[r²SCAN+rVV10] V2O5 in Cmcm: calculated bandgap energy = 0.10 eV; vs measured: V2O5 (Pmmn): optical gap 2.31 eV (powder, diffuse reflectance)